At the a search for surface states (r²SCAN+rVV10) level, Si₂O₃Cl₂ in #148 shows a calculated part of the gap that surface states fill of 0.00 eV, a calculated reach of filled surface states into the gap of 0.00 eV and a calculated reach of empty surface states into the gap of 0.00 eV. At the r²SCAN+rVV10 level, Y₂CdSe₄ in #36 shows an energy of formation of -1.7 eV per atom. According to r²SCAN, Cs₃Na₉(BO₃)₄ in #8 has a shear modulus of 25 GPa and a Young's modulus of 64 GPa. At the r²SCAN level, the (101) surface plane of Ti₂ReGa₅ in #123 shows a work function of 4.1 eV. At the r²SCAN level, Sc₉Os₆Te₂ in #99 shows an energy of formation of -0.6 eV per atom. According to r²SCAN, the (0001) surface plane of MgHf₃N₄ in #194 has a surface energy of 2.1 J/m². According to r²SCAN, the (100) surface plane of RhBiSb in #14 (remark: on (100), nearest to Rh) has a barrier to splitting gaseous H2 in r2SCAN of 0.09 eV. According to r²SCAN+U, schafarzikite-type MnSb₂O₄ has a volume of 16 Å³ per atom. At the HSE06+D3 level, Ge₂P₂Se₆ in #14 shows a calculated band gap of 2.1 eV. At the r²SCAN level, Cs₂AgScI₆ in #87 shows a bulk modulus of 20 GPa. According to PBEsol, C15 ZrFe₂ has a volume of 14 Å³ per atom. Measurements on it find a volume of 14.83 Å³/atom (diffraction). At the r²SCAN level, Fe₈Ga in #148 shows a net moment of 2.3 μB per atom. According to r²SCAN, ScW₂N₄ in #164 has a calculated band gap of 0.0 eV. At the r²SCAN+D4 level, K₂BaO₂ in #166 shows a net moment of 0.0 μB per atom. At the r²SCAN level, Na₂Ca(O₂)₂ in #122 shows a calculated least direct gap of 2.90 eV. At the HSE06+D3 level, Tl₂CaS₄ in #166 shows a calculated least direct gap of 0.82 eV, a calculated band gap with spin-orbit coupling of 0.78 eV, a density of 5.34 g/cm³ and an energy above competing phases of 86 meV/atom.